## Ca$_2$N (dicalcium nitride) [R-3m]
DFT-PBEsol results
volume per atom: 23.2 Å3/atom
experimental value: volume 24.02 Å³/atom (298 K, diffraction)

## Bi$_2$CaMn$_2$ [P-3m1]
DFT-r2SCAN results
maximum magnetic moment on an individual atom: 4.34 μ_B
spontaneous magnetization: 0.00 T
magnetic energy difference ΔE = E$_{other}$ − E$_{FM}$ (lowest-energy other order): -206 meV per magnetic atom
experimental value: ordered moment 3.85 μB (trigonal CaAl2Si2-type, for Mn, neutron diffraction)

## GeNaO$_4$Sc [Pnma], temperature: 300
DFT-r2SCAN results
highest principal lattice thermal conductivity (LTC) at 300 K from an r2SCAN phonon BTE calculation: 6.04 W/m·K
average lattice thermal conductivity κ$_L$ at 300 K without isotope scattering (Boltzmann transport equation, r2SCAN): 4.22 W/m·K
proportion of heat-carrying phonon scattering due to four-phonon interactions in an r2SCAN BTE calculation at 300 K: 8 %
thermal-conductivity-weighted median phonon mean free path at 300 K from r2SCAN BTE calculations: 19.3 nm

## Ag$_3$H$_2$Li$_3$ [R-3m]
DFT-r2SCAN results
spectral width of the transparent region above the lowest plasmon frequency: 0.14 eV
spectral bandwidth of optical hyperbolicity: 0.67 eV
chroma: 5
CIELAB lightness: 90
color coordinate a*: -4
CIELAB yellow-blue coordinate b*: 2

## Os$_3$Sb$_2$Ti$_2$ [R3m]
DFT-HSE06 results
calculated minimum direct band gap: 1.42 eV

## K$_2$PbZn [Cmcm]
r2SCAN+rVV10 results
ΔH$_f$: -0.19 eV per atom

## Ag$_3$Br$_7$Cs$_2$ [Pm]
r2SCAN+rVV10 with independent particles and HSE06's gap, where absorption reaches 1 per μm results
remark: by direct transitions alone, 0.12 eV above the indirect gap
photon energy at α = 1 × 10⁴ cm⁻¹: 2.01 eV

## AsBeCaI [P-3m1]
rev-vdW-DF2 results
calculated density: 4.24 g/cm³
formation energy with respect to competing phases: 58 meV per atom